{"compound": "Ni3Cu3Sn2", "space_group": "Pm", "method": "DFT-PBEsol", "lattice constant a [Å]": 4.600, "lattice constant b [Å]": 4.247, "lattice constant c [Å]": 5.329, "density [g/cm³]": 9.637, "mean distance to the nearest neighbour [Å]": 2.559, "β of the conventional cell [°]": 90.06}
{"compound": "In4Sb3P", "space_group": "P-43m", "method": "DFT-PBEsol", "lattice constant a [Å]": 6.359, "density [g/cm³]": 5.524, "mean distance to the nearest neighbour [Å]": 2.682}
{"compound": "GeBiSbS4", "space_group": "R3m", "system": "+2% biaxial strain in the (0001) plane", "method": "rev-vdW-DF2", "lattice constant a [Å]": 3.990, "lattice constant c [Å]": 36.90, "density [g/cm³]": 5.205, "mean distance to the nearest neighbour [Å]": 2.711, "shortest distance from Bi to its first shell of neighbours [Å]": 2.767, "longest distance from Bi to its first shell of neighbours [Å]": 2.935}
{"compound": "CuW2Ti2", "space_group": "Cm", "method": "DFT-PBEsol", "lattice constant a [Å]": 9.585, "lattice constant b [Å]": 3.235, "lattice constant c [Å]": 6.784, "density [g/cm³]": 11.60, "mean distance to the nearest neighbour [Å]": 2.647, "β of the conventional cell [°]": 134.2}
{"compound": "FeCoB2", "space_group": "Pmn21", "system": "+1.5% biaxial strain in the (001) plane", "method": "DFT-PBE", "lattice constant a [Å]": 3.036, "lattice constant b [Å]": 5.396, "lattice constant c [Å]": 3.913, "density [g/cm³]": 7.067, "mean distance to the nearest neighbour [Å]": 1.962, "shortest distance from B to its first shell of neighbours [Å]": 1.823}
{"compound": "NiRuSi2", "space_group": "P2_1", "system": "-2% [010] uniaxial strain", "method": "DFT-r2SCAN", "lattice constant a [Å]": 4.594, "lattice constant b [Å]": 4.520, "lattice constant c [Å]": 4.602, "density [g/cm³]": 7.504, "mean distance to the nearest neighbour [Å]": 2.368, "shortest distance from Ni to its first shell of neighbours [Å]": 2.356}
{"compound": "WSeTe", "space_group": "Pm", "system": "biaxially strained by -1% in the (001) plane", "method": "PBE+D3(BJ)", "lattice constant a [Å]": 6.034, "lattice constant b [Å]": 3.335, "lattice constant c [Å]": 13.59, "density [g/cm³]": 9.523, "mean distance to the nearest neighbour [Å]": 2.629, "shortest distance from Te to its first shell of neighbours [Å]": 2.701}
{"compound": "SbNb2AsO10", "space_group": "Pm", "system": "biaxially strained by +3.6% in the (001) plane", "method": "DFT-r2SCAN", "lattice constant a [Å]": 3.992, "lattice constant b [Å]": 3.863, "lattice constant c [Å]": 12.44, "density [g/cm³]": 4.699, "mean distance to the nearest neighbour [Å]": 1.887, "shortest distance from As to its first shell of neighbours [Å]": 1.716}
{"compound": "Ba3SrNb2O9", "space_group": "P63/mmc", "system": "-0.75% uniaxial strain along [1-100]", "method": "DFT-PBEsol", "lattice constant a [Å]": 5.957, "lattice constant c [Å]": 15.91, "density [g/cm³]": 5.607, "mean distance to the nearest neighbour [Å]": 2.149, "shortest distance from O to its first shell of neighbours [Å]": 1.873, "longest distance from O to its first shell of neighbours [Å]": 2.153, "experiment": "unstrained Ba3SrNb2O9 (P63/mmc): a = 6.064, c = 15.38 Å (diffraction)"}
{"compound": "ordered AlP0.2As0.8", "space_group": "R3m", "method": "DFT-PBE", "lattice constant a [Å]": 4.021, "lattice constant c [Å]": 49.24, "density [g/cm³]": 3.364, "mean distance to the nearest neighbour [Å]": 2.450, "shortest distance from P to its first shell of neighbours [Å]": 2.388, "longest distance from P to its first shell of neighbours [Å]": 2.435}
{"compound": "ordered NbAs0.25P0.75", "space_group": "Cm", "system": "biaxially strained by +1% in the (001) plane", "method": "DFT (LDA)", "lattice constant a [Å]": 11.90, "lattice constant b [Å]": 3.350, "lattice constant c [Å]": 6.642, "density [g/cm³]": 7.057, "mean distance to the nearest neighbour [Å]": 2.526, "shortest distance from P to its first shell of neighbours [Å]": 2.517}
{"compound": "ScTaO4", "space_group": "Cmc21", "system": "+1.5% uniaxial strain along [010]", "method": "DFT-r2SCAN", "lattice constant a [Å]": 3.712, "lattice constant b [Å]": 15.88, "lattice constant c [Å]": 5.207, "density [g/cm³]": 6.275, "mean distance to the nearest neighbour [Å]": 1.955, "shortest distance from Sc to its first shell of neighbours [Å]": 2.071}
{"compound": "ordered Hf0.5Zr0.5O2", "space_group": "Pmmn", "system": "biaxially strained by +1.6% in the (001) plane", "method": "DFT-PBE", "lattice constant a [Å]": 3.663, "lattice constant b [Å]": 3.663, "lattice constant c [Å]": 10.45, "density [g/cm³]": 7.906, "mean distance to the nearest neighbour [Å]": 2.087, "shortest distance from Hf to its first shell of neighbours [Å]": 2.082}
{"compound": "La2PbHfO6", "space_group": "R-3", "system": "+1.5% biaxial strain in the (0001) plane", "method": "DFT-PBE", "lattice constant a [Å]": 6.299, "lattice constant c [Å]": 14.77, "density [g/cm³]": 7.454, "mean distance to the nearest neighbour [Å]": 2.216, "shortest distance from O to its first shell of neighbours [Å]": 2.111, "longest distance from O to its first shell of neighbours [Å]": 2.111}
{"compound": "In6Se7", "space_group": "P2_1/m", "system": "biaxially strained by +1.6% in the (001) plane", "method": "DFT-r2SCAN", "lattice constant a [Å]": 9.682, "lattice constant b [Å]": 4.162, "lattice constant c [Å]": 17.64, "density [g/cm³]": 5.917, "mean distance to the nearest neighbour [Å]": 2.727, "shortest distance from In to its first shell of neighbours [Å]": 2.644, "experiment": "In6Se7 (P21/m): a = 9.433 Å (on the paper's own axes)"}
{"compound": "Pt2SnSSe5", "system": "2D sheet, +0.5% in-plane uniaxial strain perpendicular to the shortest lattice vector", "method": "DFT-PBE", "lattice constant a [Å]": 3.752, "lattice constant b [Å]": 19.52, "mean distance to the nearest neighbour [Å]": 2.514, "height between the outermost atoms [Å]": 3.024, "shortest distance from S to its first shell of neighbours [Å]": 2.412, "longest distance from S to its first shell of neighbours [Å]": 2.446}